Relaxed structures from a DFT study of Ta on Al's site in Al2O3 (R-3c); neutral

They can include metastable forms, forms that only their symmetry keeps from distorting, and reference structures, such as a clean host or a free molecule. Many lattices were held, and may come from another functional.

A supercell with the defect (31 Al, 48 O and 1 Ta atoms, net moment 2 μB), relaxed in r2SCAN:
80
Lattice="-4.7539 -8.2341 0 -9.5079 0 0 -4.7539 -2.7447 -8.6536" pbc="T T T"
Al -14.261 -8.235 -8.412
Al -9.516 -8.193 -8.432
Al -11.839 -4.129 -8.436
Al -7.161 -4.149 -8.431
O -13.386 -9.588 -7.563
O -8.47 -9.428 -7.633
O -15.868 -8.313 -7.563
O -11.158 -8.349 -7.567
O -13.527 -6.8 -7.564
O -8.772 -6.728 -7.579
O -10.948 -5.506 -7.58
O -6.202 -5.489 -7.567
O -13.428 -4.416 -7.629
O -8.799 -4.232 -7.578
O -11.16 -2.628 -7.568
O -6.61 -2.625 -7.624
Ta -4.755 -2.751 -6.811
Al -11.88 -6.862 -6.732
Al -7.131 -6.858 -6.732
Al -9.512 -2.748 -6.732
Al -16.602 -9.572 -6.251
Al -9.508 -5.489 -6.253
Al -11.934 -9.586 -6.245
Al -14.253 -5.539 -6.247
O -14.979 -9.717 -5.396
O -12.622 -8.113 -5.395
O -7.86 -8.118 -5.402
O -15.187 -6.875 -5.395
O -10.429 -6.858 -5.408
O -12.607 -5.604 -5.402
O -7.861 -5.604 -5.408
O -10.235 -4.007 -5.409
O -8.057 -2.748 -5.401
O -10.299 -9.676 -5.331
O -5.488 -4.089 -5.326
O -12.742 -2.711 -5.333
Al -14.263 -8.235 -4.555
Al -9.508 -8.215 -4.554
Al -11.869 -4.126 -4.553
Al -7.148 -4.129 -4.552
Al -11.887 -6.861 -4.084
Al -7.129 -6.864 -4.084
Al -9.507 -2.743 -4.085
Al -4.757 -2.746 -4.035
O -8.783 -6.968 -3.251
O -11.15 -5.375 -3.252
O -8.589 -4.124 -3.252
O -10.974 -8.221 -3.222
O -6.208 -8.235 -3.238
O -13.534 -6.974 -3.238
O -6.409 -5.393 -3.219
O -3.825 -4.112 -3.237
O -11.14 -2.852 -3.221
O -6.404 -2.865 -3.236
O -8.781 -1.258 -3.24
O -4.032 -1.256 -3.237
Al -9.507 -5.49 -2.406
Al -4.743 -5.491 -2.406
Al -7.137 -1.38 -2.407
Al -2.379 -1.363 -2.405
Al -14.26 -8.234 -1.92
Al -9.518 -8.232 -1.929
Al -11.876 -4.108 -1.929
Al -7.126 -4.129 -1.928
O -12.617 -8.346 -1.062
O -7.877 -8.349 -1.115
O -5.479 -6.76 -1.058
O -10.234 -6.747 -1.089
O -12.795 -5.47 -1.119
O -8.055 -5.492 -1.087
O -10.23 -4.233 -1.089
O -5.478 -4.229 -1.083
O -7.846 -2.652 -1.119
O -3.106 -2.633 -1.083
O -10.421 -1.366 -1.056
O -5.672 -1.376 -1.084
Al -7.165 -6.865 -0.254
Al -11.87 -6.829 -0.257
Al -9.483 -2.775 -0.255
Al -4.752 -2.746 -0.237

A supercell with the defect (63 Al, 96 O and 1 Ta atoms, net moment 2 μB), relaxed in r2SCAN:
160
Lattice="9.5079 -5.4894 -4.3268 0 10.9788 -4.3268 9.5079 5.4894 4.3268" pbc="T T T"
Ta 9.508 5.489 -6.81
Al 9.515 2.695 -6.249
Al 7.084 6.88 -6.249
Al 11.924 6.893 -6.249
O 8.58 1.356 -5.405
O 11.164 2.631 -5.407
O 6.205 5.484 -5.407
O 13.551 6.752 -5.405
O 6.392 8.359 -5.405
O 11.155 8.352 -5.407
O 8.775 4.153 -5.328
O 11.031 5.523 -5.328
O 8.717 6.792 -5.327
Al 9.514 0.008 -4.565
Al 4.758 8.225 -4.565
Al 14.252 8.235 -4.565
Al 7.113 4.105 -4.546
Al 11.904 4.108 -4.546
Al 9.506 8.255 -4.546
Al 9.494 -2.699 -4.109
Al 7.128 1.369 -4.082
Al 11.885 1.372 -4.092
Al 4.753 5.489 -4.092
Al 14.266 5.489 -4.082
Al 2.424 9.596 -4.109
Al 7.129 9.61 -4.082
Al 11.885 9.607 -4.092
Al 16.606 9.571 -4.109
Al 9.508 5.489 -4.024
O 10.545 -3.935 -3.304
O 10.235 -1.234 -3.252
O 12.806 0.004 -3.251
O 3.108 5.375 -3.251
O 3.322 8.221 -3.252
O 0.828 9.304 -3.304
O 14.966 9.481 -3.252
O 12.609 11.088 -3.251
O 17.151 11.099 -3.304
O 7.851 -2.855 -3.241
O 5.479 -1.253 -3.246
O 8.05 0.001 -3.243
O 5.48 1.262 -3.246
O 10.235 1.272 -3.248
O 7.847 2.845 -3.223
O 12.613 2.854 -3.245
O 5.673 4.117 -3.245
O 10.435 4.117 -3.223
O 15.182 4.114 -3.246
O 7.856 5.372 -3.223
O 12.628 5.373 -3.223
O 5.492 6.968 -3.248
O 10.233 6.978 -3.223
O 14.99 6.971 -3.243
O 8.048 8.25 -3.223
O 12.797 8.227 -3.248
O 17.562 8.226 -3.242
O 5.484 9.496 -3.243
O 10.237 9.496 -3.245
O 3.11 11.096 -3.242
O 7.861 11.091 -3.246
Al 7.128 -1.366 -2.401
Al 11.885 -1.366 -2.412
Al 4.754 2.747 -2.406
Al 9.504 2.743 -2.397
Al 14.26 2.743 -2.406
Al 2.382 6.858 -2.412
Al 7.131 6.865 -2.397
Al 11.888 6.859 -2.397
Al 16.634 6.856 -2.401
Al 4.76 10.978 -2.401
Al 9.51 10.978 -2.406
Al 14.256 10.976 -2.412
Al 4.756 0.001 -1.928
Al 9.507 0.004 -1.924
Al 14.25 0.001 -1.938
Al 2.384 4.127 -1.938
Al 7.132 4.117 -1.912
Al 11.885 4.118 -1.912
Al 16.636 4.118 -1.928
Al 4.758 8.232 -1.924
Al 9.507 8.233 -1.912
Al 14.258 8.231 -1.924
Al 7.131 12.349 -1.928
Al 11.89 12.34 -1.938
O 3.839 -1.374 -1.085
O 8.585 -1.365 -1.078
O 13.337 -1.369 -1.082
O 1.645 -0.108 -1.062
O 6.402 -0.107 -1.082
O 11.155 -0.109 -1.087
O 15.888 -0.115 -1.12
O 4.035 1.487 -1.088
O 8.78 1.484 -1.079
O 13.526 1.487 -1.094
O 18.286 1.478 -1.062
O 6.213 2.745 -1.078
O 10.962 2.745 -1.079
O 1.464 2.766 -1.12
O 15.71 2.751 -1.088
O 4.032 4.011 -1.094
O 8.779 4.006 -1.073
O 13.532 4.009 -1.078
O 18.286 4.012 -1.085
O 1.654 5.602 -1.082
O 6.404 5.602 -1.079
O 11.156 5.6 -1.073
O 15.907 5.598 -1.082
O 3.836 6.861 -1.087
O 8.587 6.861 -1.073
O 13.34 6.862 -1.079
O 6.403 8.122 -1.079
O 11.157 8.12 -1.079
O 15.905 8.118 -1.078
O 4.033 9.715 -1.078
O 8.778 9.714 -1.078
O 13.532 9.715 -1.087
O 6.214 10.977 -1.082
O 10.965 10.971 -1.094
O 8.778 12.23 -1.088
O 13.532 12.235 -1.082
O 6.398 13.83 -1.085
O 11.171 13.816 -1.12
O 8.592 15.097 -1.062
Al 2.398 1.41 -0.258
Al 16.595 1.372 -0.258
Al 9.53 13.686 -0.258
Al 7.134 1.37 -0.24
Al 11.882 1.372 -0.247
Al 4.755 5.491 -0.247
Al 9.508 5.489 -0.234
Al 14.261 5.493 -0.24
Al 7.127 9.604 -0.24
Al 11.886 9.604 -0.247
Al 9.509 2.743 0.243
Al 4.777 2.754 0.237
Al 14.242 2.76 0.237
Al 7.129 6.861 0.243
Al 11.885 6.863 0.243
Al 9.504 10.954 0.237
O 5.683 1.37 1.081
O 10.425 1.366 1.073
O 15.126 1.407 1.088
O 7.861 2.638 1.087
O 12.603 2.636 1.068
O 3.163 2.665 1.088
O 5.489 4.235 1.068
O 10.232 4.229 1.086
O 8.055 5.492 1.086
O 12.801 5.489 1.087
O 10.237 6.746 1.086
O 5.478 6.757 1.073
O 7.862 8.341 1.087
O 12.62 8.345 1.073
O 10.431 9.597 1.068
O 7.853 10.861 1.081
O 10.234 12.396 1.088
Al 7.126 4.126 1.917
Al 11.88 4.108 1.916
Al 9.518 8.234 1.917
Al 9.508 5.489 2.404

A supercell with the defect (31 Al, 48 O and 1 Ta atoms, net moment 2 μB), relaxed in HSE06:
80
Lattice="-4.7509 -8.2288 0 -9.5018 0 0 -4.7509 -2.7429 -8.6486" pbc="T T T"
Al -14.25 -8.229 -8.407
Al -9.506 -8.193 -8.427
Al -11.826 -4.122 -8.441
Al -7.159 -4.142 -8.426
O -13.37 -9.583 -7.559
O -8.459 -9.422 -7.638
O -15.855 -8.303 -7.562
O -11.15 -8.342 -7.563
O -13.519 -6.789 -7.561
O -8.767 -6.721 -7.578
O -10.941 -5.499 -7.578
O -6.197 -5.481 -7.562
O -13.414 -4.397 -7.622
O -8.793 -4.226 -7.573
O -11.152 -2.625 -7.569
O -6.581 -2.616 -7.618
Ta -4.747 -2.771 -6.787
Al -11.871 -6.854 -6.733
Al -7.129 -6.853 -6.73
Al -9.509 -2.744 -6.73
Al -16.598 -9.561 -6.26
Al -9.504 -5.485 -6.25
Al -11.935 -9.574 -6.24
Al -14.252 -5.541 -6.235
O -14.973 -9.711 -5.397
O -12.617 -8.106 -5.393
O -7.858 -8.112 -5.401
O -15.182 -6.877 -5.391
O -10.425 -6.853 -5.407
O -12.601 -5.599 -5.401
O -7.862 -5.604 -5.405
O -10.233 -4.003 -5.408
O -8.052 -2.746 -5.4
O -10.288 -9.674 -5.34
O -5.495 -4.111 -5.307
O -12.739 -2.702 -5.337
Al -14.258 -8.232 -4.552
Al -9.505 -8.211 -4.556
Al -11.865 -4.121 -4.551
Al -7.15 -4.132 -4.55
Al -11.881 -6.855 -4.083
Al -7.128 -6.862 -4.081
Al -9.504 -2.741 -4.084
Al -4.764 -2.752 -4.034
O -11.144 -5.37 -3.253
O -8.587 -4.122 -3.252
O -10.967 -8.218 -3.227
O -6.206 -8.231 -3.235
O -13.528 -6.969 -3.24
O -8.78 -6.966 -3.249
O -6.412 -5.393 -3.213
O -3.823 -4.109 -3.237
O -6.406 -2.863 -3.235
O -11.136 -2.85 -3.223
O -8.779 -1.258 -3.24
O -4.033 -1.258 -3.24
Al -9.503 -5.487 -2.407
Al -4.743 -5.488 -2.407
Al -7.135 -1.377 -2.412
Al -2.381 -1.363 -2.407
Al -14.252 -8.228 -1.912
Al -9.512 -8.227 -1.929
Al -11.868 -4.104 -1.928
Al -7.123 -4.127 -1.926
O -12.603 -8.342 -1.072
O -7.87 -8.344 -1.111
O -10.229 -6.743 -1.09
O -5.476 -6.75 -1.065
O -12.786 -5.463 -1.126
O -8.052 -5.488 -1.085
O -10.224 -4.228 -1.09
O -5.475 -4.225 -1.084
O -7.843 -2.65 -1.118
O -3.104 -2.629 -1.084
O -10.414 -1.366 -1.054
O -5.666 -1.377 -1.087
Al -7.153 -6.857 -0.257
Al -11.868 -6.823 -0.264
Al -9.477 -2.773 -0.255
Al -4.749 -2.746 -0.24

A supercell with the defect (31 Al, 48 O and 1 Ta atoms, net moment 2 μB), relaxed in PBEsol:
80
Lattice="-4.7727 -8.2666 0 -9.5455 0 0 -4.7727 -2.7555 -8.6721" pbc="T T T"
Al -11.882 -4.137 -8.462
Al -14.315 -8.268 -8.429
Al -9.55 -8.234 -8.446
Al -7.19 -4.162 -8.446
O -13.426 -9.629 -7.581
O -8.497 -9.467 -7.649
O -11.203 -8.38 -7.584
O -15.928 -8.343 -7.584
O -13.584 -6.817 -7.583
O -8.81 -6.752 -7.598
O -10.992 -5.521 -7.599
O -6.224 -5.508 -7.584
O -13.479 -4.415 -7.636
O -8.833 -4.247 -7.594
O -11.202 -2.635 -7.591
O -6.603 -2.628 -7.632
Al -11.927 -6.884 -6.753
Al -7.163 -6.886 -6.751
Al -9.551 -2.756 -6.75
Ta -4.767 -2.789 -6.805
Al -16.676 -9.606 -6.276
Al -11.985 -9.618 -6.255
Al -9.549 -5.51 -6.266
Al -14.319 -5.563 -6.249
O -15.04 -9.757 -5.413
O -10.33 -9.72 -5.36
O -12.673 -8.142 -5.408
O -7.892 -8.148 -5.415
O -15.254 -6.909 -5.406
O -10.475 -6.883 -5.422
O -12.659 -5.625 -5.416
O -7.899 -5.632 -5.42
O -10.28 -4.019 -5.423
O -8.09 -2.758 -5.415
O -12.801 -2.712 -5.356
O -5.522 -4.131 -5.323
Al -14.323 -8.27 -4.565
Al -9.547 -8.247 -4.571
Al -7.185 -4.151 -4.564
Al -11.92 -4.14 -4.565
Al -11.936 -6.887 -4.092
Al -7.16 -6.894 -4.09
Al -9.548 -2.753 -4.094
Al -4.788 -2.766 -4.052
O -8.82 -7 -3.256
O -11.197 -5.394 -3.261
O -8.627 -4.14 -3.26
O -4.052 -1.263 -3.251
O -11.014 -8.256 -3.238
O -6.233 -8.269 -3.242
O -13.591 -7.003 -3.247
O -6.444 -5.416 -3.223
O -3.84 -4.128 -3.248
O -11.189 -2.865 -3.234
O -6.437 -2.877 -3.246
O -8.821 -1.262 -3.248
Al -9.547 -5.512 -2.416
Al -4.766 -5.512 -2.416
Al -7.167 -1.383 -2.421
Al -2.391 -1.371 -2.416
Al -14.317 -8.265 -1.91
Al -9.554 -8.265 -1.932
Al -11.925 -4.124 -1.932
Al -7.157 -4.144 -1.929
O -12.657 -8.381 -1.076
O -7.903 -8.385 -1.11
O -10.273 -6.773 -1.093
O -5.501 -6.777 -1.068
O -12.849 -5.49 -1.127
O -8.091 -5.512 -1.089
O -10.271 -4.251 -1.094
O -5.5 -4.246 -1.088
O -7.879 -2.658 -1.119
O -3.118 -2.641 -1.088
O -10.464 -1.375 -1.056
O -5.693 -1.383 -1.092
Al -11.922 -6.855 -0.264
Al -7.184 -6.887 -0.259
Al -9.522 -2.788 -0.258
Al -4.771 -2.76 -0.244
